Computed values

According to DFT-r2SCAN, tetragonal La2 Mg1 Y1 (space group P4/mmm) (remark: without LO-TO splitting) has a highest-frequency Γ mode without LO–TO splitting of 188 cm^-1.
According to DFT-r2SCAN, NbZrTa2Ge2 (space group I4mm) has a density of states N(E) averaged over approximately EF ± 0.2 eV of 0.328 states/eV per atom.
At the vdW-DF3-opt1 level, cubic Mo5 Ta3 (space group Im-3m) shows a density of states N(E) averaged over approximately EF ± 0.2 eV of 0.509 states/eV per atom.
According to DFT-PBEsol, orthorhombic Ti3 V1 (space group Cmcm) has a volume per atom of 15.7 A^3/atom.
As measured, unstrained O3 Sc2 (Ia-3) has a highest zone-centre phonon of 669 cm⁻¹ (powder, Raman). According to DFT-PBEsol, orthorhombic O3 Sc2 (space group Pbcn) (fixed In2O3 cell) (remark: without LO-TO splitting) has a highest-frequency Γ mode without LO–TO splitting of 551 cm^-1.
At the DFT-HSE06 level, ZrSiO4 (space group I-4m2) shows a calculated direct band gap of 6.410 eV.
At the vdW-DF2 level, rhombohedral Al3 As5 B2 (space group R3m) (fixed Al3B2P5 cell) shows a calculated direct band gap of 1.148 eV.
At the DFT-r2SCAN level, trigonal Ag1 Pt2 (space group P-3m1) shows an ab-plane electron-phonon resistivity at 300 K of 7.936 uOhm cm, a phonon-induced electrical resistivity in the c direction at 300 K of 11.53 uOhm cm, a λ of 0.366 and an electronic mean free path at T = 300 K of 9.163 nm.
At the mTASK level, AlGa3N2As2 (space group P3m1) (at 4 GPa) shows a density of states N(E) averaged over approximately EF ± 0.2 eV of 0.054 states/eV per atom.
At the DFT-PBEsol level, Au3Co2NiO6 (space group C2/m) (remark: not the ground state) shows a magnetic moment per atom of 0.08 μB/atom.
According to vdW-DF-cx, Sc3Au2Zn (space group P4/mmm) (remark: doubtful: it includes the strain energy of another functional's geometry) has an E_form of -0.71 eV per atom.
According to HSE03, monoclinic Al3 B1 N2 P2 (space group Cm) (fixed Al3BN2As2 cell) has a calculated E_gap of 1.03 eV.
According to DFT-PBEsol, triclinic Ag1 Hg1 Na1 Se1 Si1 Te3 (space group P1) has a me* of 0.11 m_0.
At the PET-OMAD-S (machine-learned potential) level, tetragonal C3 Ge2 Si5 (space group I-4m2) (remark: without LO-TO splitting) shows a highest-frequency Γ mode without LO–TO splitting of 722 cm^-1.
According to PET-OMat-S (machine-learned potential), orthorhombic Cd1 Hg1 Te3 Zn1 (space group Pmm2) has an E_form of -0.36 eV per atom.
At the DFT-HSE06 level, orthorhombic Ag2 Cd1 S2 Si1 Te2 (space group Fmm2) shows an E_form of -0.38 eV per atom.
At the DFT-PBEsol level, monoclinic Cd1 Hg1 Mg1 Te4 Zn1 (space group Pm) shows a volume per atom of 32.4 A^3/atom.
According to SevenNet-l3i5 (machine-learned potential), trigonal Hg1 Te2 Zn1 (space group P3m1) (under biaxial strain of -1.5% in the (11-20) plane) has an elastic strain energy of 2.731 meV per atom and an avg. in-plane stress (+ = tension) of -0.862 GPa.
At the DFT-r2SCAN level, La2NiZn (space group Amm2) shows a volume per atom of 25.6 A^3/atom.
According to r²SCAN+D3(BJ), monoclinic Hf2 S2 Te4 Zr1 (space group C2/m) has a mean bond length at the Te site for 3-fold coordination of 2.895 Å.
According to r²SCAN+rVV10, tetragonal F2 Fe2 O1 Pb2 S2 (space group I4/mmm) (under biaxial strain of -3% in the (001) plane) has a largest local magnetic moment (spin contribution) of 3.357 μ_B.
According to DFT-r2SCAN, löllingite (FeAs2) (remark: without LO-TO splitting) has a highest-frequency Γ mode without LO–TO splitting of 338 cm^-1.
At the DFT-PBEsol level, hexagonal Lu2 Sn1 (space group P63/mmc) shows a lowest ω_opt(Γ) (< 0 if imaginary) of 53.88 cm^-1.
At the DFT-PBEsol level, rhombohedral Fe1 La2 Mg1 S6 (space group R-3) shows a volume per atom of 19.6 A^3/atom.